First-principles data

Task: estimate the r2SCAN+D3(BJ)-ATM result for C18H4Cl4As4S4 (P-1, no. 2) (at 0.5 gigapascals).
Answer: theoretical smallest direct gap 0.999 eV

Task: estimate the DSH result for MgZnBiSbN4 (Pc, no. 7) (remark: doubtful: the k-points may have missed a band edge, or a crossing of bands).
Answer: theoretical smallest direct gap 2.361 eV

Task: estimate the optB88-vdW result for In5SbSe9 (P31m).
Answer: theoretical smallest direct gap 0.879 eV

Task: estimate the r2SCAN-L result for VNO2Cl6 (Cmmm, no. 65).
Answer: theoretical smallest direct gap 0.593 eV

Q: What does WC give for Li2BaNb2O7 (I4/mmm)?
A: The theoretical smallest direct gap is 1.856 eV.

Task: estimate the HSE06 result for LaLiCdAs2 (P3m1, no. 156).
Answer: theoretical smallest direct gap 1.583 eV, shear modulus (Hill average) 39.12 GPa, Young's modulus (Hill average) 96.46 GPa, elastic constant C11 114.4 GPa, elastic constant C12 30.51 GPa and elastic constant C13 36.03 GPa

Task: estimate the PBE0 result for BeCuGaSe3 (Cc, no. 9) (+1% (001) biaxial strain).
Answer: theoretical smallest direct gap 2.680 eV

Q: What does r2SCANh give for KRbCd2Ir2Cl12 (C2, no. 5) ([100] axis strained uniaxially by -1%)?
A: The theoretical smallest direct gap is 3.467 eV.

Task: estimate the PBE0-1/3 result for C2N2O2Se (Pnma) (at 1 GPa).
Answer: theoretical smallest direct gap 4.501 eV

Q: What does B3PW91 give for AgHg2AlSe4 (I-42m, no. 121)?
A: The theoretical smallest direct gap is 1.232 eV.

Q: What does HSE06 give for MoO3-II (P21/m) (+3% shear strain between [100] and [010])?
A: The theoretical smallest direct gap is 4.129 eV and the median energy of the optical transitions is 7.119 eV.
In experiments on MoO3 (orthorhombic alpha-MoO3, Pnma), the smallest direct gap is 3.2 eV (nanostructure, diffuse reflectance spectroscopy).

Q: What does N12-SX give for Hg2Ga2S3Se (R3m, no. 160)?
A: The theoretical smallest direct gap is 0.505 eV.